DFT results

As measured, Ru2Ge3 (P-4c2) has a volume of 14.76 Å³/atom (diffraction). We ran DFT-LDA on Ru2Ge3 (P-4c2, no. 116) and found that its mean atomic volume is 14.8 A^3/atom. We ran PET-OMat-S (machine-learned potential) on ordered PbS0.2Se0.8 (Immm, no. 71) (uniaxial strain ε = +1.2% along [001]) and found that its mean atomic volume is 29.6 A^3/atom. When Ti3C2Ge (P6_3/mmc, no. 194) is calculated with GGA-PBEsol, the mean atomic volume is 12.0 A^3/atom. We ran MACE-MPA-0 (machine-learned potential) on LaLuTa2O8 (C2) (-3.6% biaxial strain in the (100) plane) and found that its mean atomic volume is 12.4 A^3/atom. When Ba2LaSbO6 (R-3) (-2% biaxial strain in the (0001) plane) is calculated with DFT-LDA, the mean atomic volume is 15.3 A^3/atom. Experimentally, AlAs (F-43m) has a volume of 22.67 Å³/atom (diffraction). When NaCl-type aluminum arsenide is calculated with PET-MAD-S 1.6 (machine-learned potential), the mean atomic volume is 18.3 A^3/atom. Experiment gives unstrained PbTiO3 (P4mm) a volume of 12.62 Å³/atom (298 K, diffraction). We ran DFT-LDA on PbTiO3 (lead titanate) (P4mm, no. 99) ((001) in-plane biaxial strain of +2.4%) and found that its mean atomic volume is 12.2 A^3/atom. When Sb4O4SeTe (C2/m, no. 12) is calculated with GGA-PBE, the mean atomic volume is 18.8 A^3/atom.